Hg3MgS4 (P3m1, trigonal) (sheared by +2.25% between the [1-100] and [0001] axes) was studied in MACE-MPA-0 (machine-learned potential) (remark: without LO-TO splitting), where its highest zone-center phonon equals 308 cm-1.
Co4LuY3 (Cm, monoclinic) (under 5 GPa) was studied in r2SCAN meta-GGA (remark: without LO-TO splitting), where its highest zone-center phonon equals 275 cm-1.
Sr2CdBi2 (Cmc21) (on the lattice of Sr2CdSb2) was studied in GGA-PBEsol (remark: without LO-TO splitting), where its highest zone-center phonon equals 152 cm-1.
Within GGA-PBEsol, GaAg2YS4 (I-4, tetragonal) (remark: without LO-TO splitting) is found to have a highest zone-center phonon of 339 cm-1.
Within MACE-MPA-0 (machine-learned potential), B3AlP2Sb2 (P3m1) (remark: without LO-TO splitting) is found to have a highest zone-center phonon of 510 cm-1.
Within r2SCAN meta-GGA, Ru3RhSn8 (P422) (remark: without LO-TO splitting) is found to have a highest zone-center phonon of 231 cm-1.
Pd2Ni (I4/mmm) was studied in r2SCAN meta-GGA (remark: without LO-TO splitting), where its highest zone-center phonon equals 237 cm-1.
Cd5HgS3Se3 (P3m1, trigonal) was studied in GGA-PBEsol (remark: without LO-TO splitting), where its highest zone-center phonon equals 284 cm-1.
Within GGA-PBEsol, BaAu2SnSe4 (I222) (remark: without LO-TO splitting) is found to have a highest zone-center phonon of 226 cm-1.
LiHTe (Ama2, orthorhombic) was studied in GGA-PBEsol (remark: without LO-TO splitting), where its highest zone-center phonon equals 1967 cm-1.
BaAu2Sn2 (I4/mmm) (+3% shear strain between [110] and [001]) was studied in GGA-PBEsol (remark: without LO-TO splitting), where its highest zone-center phonon equals 143 cm-1.
Within GGA-PBEsol, Nb2TiCN2 (I4/mmm, tetragonal) (remark: without LO-TO splitting) is found to have a highest zone-center phonon of 722 cm-1.
Within r2SCAN meta-GGA, Hg3Cd2S3Se2 (Imm2, orthorhombic) (remark: without LO-TO splitting) is found to have a highest zone-center phonon of 265 cm-1.
InIr2Zr (P4/mmm, tetragonal) was studied in GGA-PBEsol (remark: without LO-TO splitting), where its highest zone-center phonon equals 211 cm-1.
Within r2SCAN+D3(BJ), indium germanate (C2/m, monoclinic) (lattice parameters set to Y2Ge2O7 values) (remark: without LO-TO splitting) is found to have a highest zone-center phonon of 959 cm-1.
stannite ZnCu2SiTe4 (uniaxial strain ∥ [110]: +1.5%, transverse dimensions constant) was studied in r2SCAN meta-GGA (remark: without LO-TO splitting), where its highest zone-center phonon equals 341 cm-1.
CoNiB2 (Amm2) was studied in MACE-MPA-0 (machine-learned potential) (remark: without LO-TO splitting), where its highest zone-center phonon equals 692 cm-1.
GeSi2 (I-4m2, tetragonal) was studied in r2SCAN meta-GGA (remark: without LO-TO splitting), where its highest zone-center phonon equals 487 cm-1.
Ba2OTe (P4/nmm, tetragonal) was studied in MACE-MPA-0 (machine-learned potential) (remark: without LO-TO splitting), where its highest zone-center phonon equals 363 cm-1.
Within r2SCAN meta-GGA, Zn3BeTe4 (I-42m, tetragonal) (remark: without LO-TO splitting) is found to have a highest zone-center phonon of 428 cm-1.
SnRu2Ti (Fm-3m, cubic) (lattice parameters set to ZrRu2Sn values) was studied in DFT-LDA (remark: without LO-TO splitting), where its highest zone-center phonon equals 195 cm-1.
SnGe3Si6 (R3m, rhombohedral) (-1.2% isotropic strain within the (0001) plane) was studied in GGA-PBEsol (remark: without LO-TO splitting), where its highest zone-center phonon equals 475 cm-1.
Within GGA-PBEsol, Rb2PdAsP (P21/m) (remark: without LO-TO splitting) is found to have a highest zone-center phonon of 400 cm-1.
Within r2SCAN+D3(BJ)-ATM, hexagonal lithium peroxide (P6_3/mmc, hexagonal) (sheared by +4.5% between the [0001] and [11-20] axes) (remark: without LO-TO splitting) is found to have a highest zone-center phonon of 843 cm-1. In the lab, unstrained LiO (P63/mmc) shows a highest zone-centre phonon of 790 cm⁻¹ (powder, Raman).
Within HSE06 hybrid DFT, VIr3 (P63/mmc) (remark: without LO-TO splitting) is found to have a highest zone-center phonon of 235 cm-1.
Within PET-OMat-S (machine-learned potential), In2Al3P4Sb (R3m) (+1% biaxial strain in the (11-20) plane) (remark: without LO-TO splitting) is found to have a highest zone-center phonon of 417 cm-1.
Within DFT-LDA, InScN2 (I4_1/amd, tetragonal) (remark: without LO-TO splitting) is found to have a highest zone-center phonon of 520 cm-1.
BaFeO3 (Pm-3m) (-2.25% biaxial strain in the (001) plane, other dimensions held) was studied in PET-OMat-S (machine-learned potential) (remark: without LO-TO splitting), where its highest zone-center phonon equals 477 cm-1.
Within GGA-PBEsol, AlCu (P6/mmm, hexagonal) (remark: without LO-TO splitting) is found to have a highest zone-center phonon of 357 cm-1.
Heusler Co2MnGa (Fm-3m) (+1.6% uniaxial strain along [110]) was studied in HSE12 (remark: doubtful; without LO-TO splitting), where its highest zone-center phonon equals 251 cm-1. In experiments on Co2MnGa (Fm-3m), the highest zone-centre phonon is 260 cm⁻¹ (film, room-temperature infrared reflectance and transmittance).
Mg2La3Ag (P4/mmm) was studied in HSE06 hybrid DFT (remark: without LO-TO splitting), where its highest zone-center phonon equals 204 cm-1.
CdB2SiO6 (R-3) was studied in MACE-MPA-0 (machine-learned potential) (remark: without LO-TO splitting), where its highest zone-center phonon equals 1202 cm-1.